DD-r²SCANH with spin-orbit coupling gives Ba3WO6 (space group Fm-3m, no. 225) an excess of the least direct gap over the band gap by DD-r2SCANH of 0.04 eV.
r²SCAN gives TiMn2 (space group P63/mmc) (no spin) a bulk modulus of 238 GPa.
GGA-PBE predicts that CsRb6GdO5 (space group R3, no. 146) has a largest atomic moment of 6.74 μB, a magnetisation of 0.22 T and a lead of parallel spins over the best other order of 0.0 meV per magnetic atom.
PBEsol+U+V (U and V by linear response) gives NiMn2O4 (space group Imma) (element: Mn) a band gap by PBEsol+U+V of 0.61 eV.
optB86b-vdW predicts that CsSrBr3 (space group P4/mbm, no. 127) has a net magnetic moment of 0.00 μB per atom.
GGA-PBEsol gives Ca3HgTl (space group I4mm, no. 107) a formation energy of -0.47 eV per atom.
HSE06 gives NaBiGa2O6 (space group R3, no. 146) a calculated band gap of 1.79 eV.
r²SCAN+U+rVV10 gives CaMn2Br6 (space group Pnnm, no. 58) a formation energy of -1.57 eV per atom.
Experimentally, ZnCl2 (P21/c) has a volume of 25.10 Å³/atom (diffraction). r²SCAN gives ZnCl2 (space group Pa-3, no. 205) a volume of 19.1 Å³ per atom.
Experiment gives NiH0.5 (alloy) a formation enthalpy of -2.2 kJ/mol (298 K, calorimetry). r²SCAN predicts that Ni2H (space group P-3m1, no. 164) has a formation energy of 0.03 eV per atom.
GGA-PBE gives CaSiB2O6 (space group I-42d) a calculated band gap of 6.00 eV.
r²SCAN+rVV10 gives WSeCl3 (space group C2/m, no. 12) a density of 5.11 g/cm³, an energy above competing phases of -15 meV/atom and a cohesive energy of 3.99 eV/atom.
GGA-PBE predicts that sphalerite-type CdTe has a net magnetic moment of 0.00 μB per atom.
r²SCAN+rVV10 gives KVOF3 (space group Pc) a formation energy of -3.08 eV per atom.
GGA-PBE predicts that Ba2TeBr2Cl (space group I4/mmm, no. 139) has a net magnetic moment of 0.00 μB per atom.
r²SCAN+rVV10 gives Na6VI8 (space group Fm-3m, no. 225) a volume of 33.8 Å³ per atom.